Within PET-MAD-S 1.6 (machine-learned potential), ordered PbS0.5Se0.25Te0.25 [#10] (remark: without LO-TO splitting) is found to have a highest optical phonon frequency at Γ of 175 cm^-1.
Within DFT (PBE), YLuO3 [#156] (lattice fixed to that of LaYO3) is found to have a computed band gap Eg of 3.44 eV.
HgRuPBi [R3m] was studied in DFT (PBE), where its formation energy equals 0.08 eV/atom.
Within rev-vdW-DF2, Mo [Im-3m] (at 3 GPa) is found to have a mean atomic volume of 15.6 Å3/atom. In experiments on Mo (Im-3m) at ambient pressure, the volume is 15.59 Å³/atom (diffraction).
A sheet of Si was studied in r2SCAN meta-GGA, where its average in-plane Young's modulus of the sheet equals 77.08 N/m.
zincblende InN was studied in DFT (PBE), where its Hill shear modulus equals 52.17 GPa, its Young's modulus (Voigt–Reuss–Hill average) equals 136.8 GPa, its ΔE relative to the WZ phase equals 9.61 meV atom⁻¹, its polycrystalline Poisson's ratio ν (Hill average) equals 0.311, its Vickers hardness (empirical model) equals 7.878 GPa and its polycrystalline P-wave velocity equals 5.358 km/s. In the lab, InN (P63mc) shows a Vickers hardness of 11.2 GPa.
Within DFT (PBEsol), ordered Mg0.5Zn0.5O [#156] ((0001)-plane biaxial strain: +3%) (remark: without LO-TO splitting) is found to have a highest optical phonon frequency at Γ of 512 cm^-1.
An ultrathin sheet of BiSbTe3 was studied in HSE06@PBE, where its CBM depth below vacuum equals 4.07 eV.
Within HSE06@PBE, Sn2SSe3 [P3m1] (+2% biaxial strain in the (0001) plane) is found to have a computed direct gap Eg,dir of 1.157 eV.
Within DFT-LDA, Mg2Zn3O5 [Imm2] (-0.75% biaxial strain in the (001) plane) is found to have a mean atomic volume of 11.5 Å3/atom.
ordered In0.8Ga0.2As0.6Sb0.4 [#8] ((010)-plane biaxial strain: -0.8%) was studied in DFT (PBEsol), where its length of lattice vector a equals 14.38 Å, its unit cell dimension b equals 4.395 Å, its lattice parameter c equals 10.59 Å, its crystallographic density Dx equals 5.687 g/cm^3, its avg. NN distance rNN equals 2.601 Å and its smallest first-neighbour distance of antimony equals 2.637 Å.
An ultrathin sheet of Sb2Te3 (under an in-plane biaxial strain of +1%) was studied in DFT (PBE), where its ionization potential equals 5.07 eV.
Within PET-OMAD-S (machine-learned potential), Al2In6N7As [#8] is found to have a mean atomic volume of 15.4 Å3/atom.
ordered SnTe1.5S0.5 [#166] was studied in DFT-LDA, where its formation energy equals -0.16 eV/atom.
Within DFT (PBEsol), L21 InAg2La (+2.25% (110) biaxial strain, out-of-plane dimension fixed) is found to have a D(E) averaged from about 0.2 eV below to about 0.2 eV above EF of 0.436 states/eV per atom, a mean carrier speed at the Fermi energy of 5.946 10⁵ m/s, an energy relative to the unstrained structure of 12.22 meV atom⁻¹ and a mean in-plane stress σ∥ (positive = tensile) of 3.653 GPa.
B2 MgTm [#221] was studied in DFT-LDA, where its magnetization M equals 0.57 Bohr magnetons per atom.